Simulation summary

compound  symmetry  case  theory  remark  result  lab value
Co3O4  Fd-3m  -  LDA  doubtful: the run may have ended in a false, metastable or unconverged electronic or spin state  magnetic moment 0.42 μB per atom  -
Al2 Ga1 O6 Sc1  R3  under biaxial strain of -1% in the (0001) plane  PBEsol  -  strain energy per atom 3.188 meV per atom; average of the two in-plane principal stresses (tension taken as positive) -5.087 GPa  -
lanthanum yttrium oxide  P-3m1  under biaxial strain of +0.5% in the (10-10) plane  PBEsol  -  volume per atom 14.7 Å³ per atom  -
strontium titanate  P4mm  lattice fixed to that of BaTiO3  PBE  -  average nearest-neighbor distance 2.054 Å; average of the 12 shortest interatomic distances from the Sr site 2.894 Å  -
Fe6 Ge1 Si1  P4/mmm  -  PET-OMat-S (machine-learned potential)  -  elastic stiffness coefficient c44 105.8 GPa  -
hexagonal molybdenum phosphide  -  uniaxially strained by -1.6% along [0001]  SevenNet-0 (machine-learned potential)  -  lowest zone-centre optic mode frequency (negative when imaginary) 277.4 1/cm  -
As1 Ba1 Ca1 La1 O6  F-43m  -  PBE  -  CBM effective mass 0.43 mₑ  -
Al2 Mg1 O6 Zr1  I-42m  at 5 GPa  HSE06@PBE  -  calculated minimum direct energy gap 4.723 eV  -
Al2 In5 Sb7  R3m  -  MACE-MPA-0 (machine-learned potential)  without LO-TO splitting  top zone-centre optical mode 280 1/cm  -
Ge2 Hf1 O8 Si1  Pm  -  PBEsol  -  average of the 6 shortest interatomic distances from the Ge site 1.905 Å  -
Nb1 Si4 Ta1 V2  Pmmm  -  PBEsol  -  near-Fermi-level density of states (DOS, window half-width ≈ 0.2 eV) 0.592 states/eV per atom  -
Al1 I1 Li1 P1  R3m  -  LDA  -  mean carrier speed at the Fermi energy 2.858 10⁵ m/s  -
Sn4SSeTe2  Pm  -  rev-vdW-DF2  -  volume per atom 29.4 Å³ per atom  -
Ba3 O8 Sr1 Zr2  Amm2  -  SevenNet-l3i5 (machine-learned potential)  -  volume per atom 17.2 Å³ per atom  -
O5 V1 W1  Amm2  -  SevenNet-0 (machine-learned potential)  -  lowest zone-centre optic mode frequency (negative when imaginary) -406.6 1/cm  -
K3Sb  P63/mmc  -  PET-OMat-S (machine-learned potential)  -  volume per atom 44.2 Å³ per atom  volume = 42.02 Å³/atom (diffraction)
Al1 In1 N1 Sb1  R3m  uniaxially strained by -2.25% along [1-100]  PET-MAD-S 1.6 (machine-learned potential)  -  volume per atom 21.4 Å³ per atom  -
As6 La1 Mn2 Pt2  C2/c  -  PBE  -  length of lattice vector a 8.930 Å; b lattice parameter 8.374 Å; c 11.53 Å; ∠(a, c) of the conventional cell 101.5 °  -
demicheleite-(I) (bismuth sulfoiodide)  -  -4.5% uniaxial deformation along [100], cell otherwise fixed  HSE06@PBE  -  calculated minimum direct energy gap 2.453 eV  unstrained BiSI (Pnma): smallest direct gap = 1.63 eV (room-temperature photoluminescence peak)
Al3 P1 Sb2  I-4m2  -  LDA  -  formation energy per atom -0.24 eV per atom  -
rock-salt rubidium iodide  -  at 1 GPa  HSE06@PBE  -  calculated minimum direct energy gap 4.902 eV  RbI (rocksalt, Fm-3m) at ambient pressure: band gap = 6.1 eV
As1 Ga2 P1  P3m1  under biaxial strain of -1% in the (10-10) plane  PBEsol  -  lowest zone-centre optic mode frequency (negative when imaginary) 59.26 1/cm  -
Sn3Si3C2  P3m1  -  PBEsol  -  near-Fermi-level density of states (DOS, window half-width ≈ 0.2 eV) 0.351 states/eV per atom  -
LiOH  P4/nmm  +1% biaxial strain in the (001) plane  r2SCAN  -  hole effective mass mh* harmonically averaged over directions 1.841 mₑ  -
GaAl  R-3m  -2% biaxial strain in the (0001) plane  PBE+D4  -  calculated band gap Eg 0.00 eV  -
SnReSe4  P2/m  at 1.5 GPa  PBEsol  -  near-Fermi-level density of states (DOS, window half-width ≈ 0.2 eV) 0.625 states/eV per atom; maximum local spin moment 0.000 Bohr magnetons  -
Gd1 Ge1 Ti1  I4/mmm  under biaxial strain of -2% in the (001) plane  PET-OMat-S (machine-learned potential)  -  volume per atom 21.0 Å³ per atom  unstrained Gd1 Ge1 Ti1 (I4/mmm): volume = 21.17 Å³/atom (diffraction)
chromium(II) oxide  P4_2/mmc  under biaxial strain of +1.6% in the (001) plane  r2SCAN  doubtful  hole effective mass mh* harmonically averaged over directions 5.707 mₑ  -
Mo1 O6 W1  Cmm2  -  HSE06@PBE  -  calculated band gap Eg 2.74 eV  -
O4 Sr1 V1 Zn1  I4mm  -  PBE  -  volume per atom 12.6 Å³ per atom  -
Ba3 Hf2 O9 Zr1  P4/mmm  -  r²SCAN+rVV10  -  CBM effective mass 0.55 mₑ  -
rhombohedral perovskite GaLaO3  -  under biaxial strain of +2.4% in the (0001) plane  r2SCAN  -  strain energy per atom 15.99 meV per atom; average of the two in-plane principal stresses (tension taken as positive) 8.773 GPa  -